Task: estimate the PBEsol+D3 result for LiISe₃ (P6₃, hexagonal) (remark: without LO-TO splitting).
Answer: ω_max(Γ) 523 cm^-1

Q: What does MACE-MPA-0 (machine-learned potential) give for rock-salt lanthanum monotelluride ((111) in-plane biaxial strain of -4.5%, no out-of-plane cell relaxation) (remark: without LO-TO splitting)?
A: The ω_max(Γ) is 166 cm^-1.

Task: estimate the DFT-PBEsol result for 3C-silicon carbide (F-43m, cubic) (P = 10 GPa) (remark: without LO-TO splitting).
Answer: ω_max(Γ) 827 cm^-1
Experiment gives SiC (3C (zinc blende), F-43m) at ambient pressure a highest zone-centre phonon of 797.5 cm⁻¹ (292 K, FTIR reflectance).

Task: estimate the DFT (LDA) result for NiCu₂Hg (P4/mmm, tetragonal) (remark: without LO-TO splitting).
Answer: ω_max(Γ) 232 cm^-1

Task: estimate the DFT-PBEsol result for MgGeO₂ (R-3m, rhombohedral) (remark: without LO-TO splitting).
Answer: ω_max(Γ) 486 cm^-1

Q: What does PET-OMAD-S (machine-learned potential) give for YAlN₂ (P3m1, trigonal) (remark: without LO-TO splitting)?
A: The ω_max(Γ) is 698 cm^-1.

Q: What does DFT-PBE give for WTaAl₂ (P4/mmm, tetragonal) (remark: without LO-TO splitting)?
A: The ω_max(Γ) is 318 cm^-1.

Q: What does PBE+D3(BJ) give for WSeTe (R3m, rhombohedral) (remark: without LO-TO splitting)?
A: The ω_max(Γ) is 276 cm^-1.

Task: estimate the DFT-PBEsol result for magnesium germanium nitride (P3m1, trigonal) ((0001) plane strained biaxially by -0.8%) (remark: without LO-TO splitting).
Answer: ω_max(Γ) 825 cm^-1

Q: What does DFT-PBEsol give for Zr₂HfCN₂ (I4/mmm, tetragonal) (remark: without LO-TO splitting)?
A: The ω_max(Γ) is 566 cm^-1.

Q: What does PET-OMat-S (machine-learned potential) give for TaWAl₆ (Cmmm, orthorhombic) (remark: without LO-TO splitting)?
A: The ω_max(Γ) is 398 cm^-1.

Q: What does DFT-PBEsol give for NbMoRhAl (P4mm) (remark: without LO-TO splitting)?
A: The ω_max(Γ) is 332 cm^-1.

Q: What does DFT-PBEsol give for Tl₃TaO₄ (I-43m, cubic) (remark: without LO-TO splitting)?
A: The ω_max(Γ) is 798 cm^-1.

Task: estimate the PET-OMat-S (machine-learned potential) result for AlNbC2 (R-3m) (remark: without LO-TO splitting).
Answer: ω_max(Γ) 714 cm^-1

Task: estimate the DFT-PBEsol result for W₃Ta (P4₂/mmc, tetragonal) (remark: without LO-TO splitting).
Answer: ω_max(Γ) 249 cm^-1

Task: estimate the DFT-PBEsol result for RuCuAl (F-43m, cubic) (remark: without LO-TO splitting).
Answer: ω_max(Γ) 288 cm^-1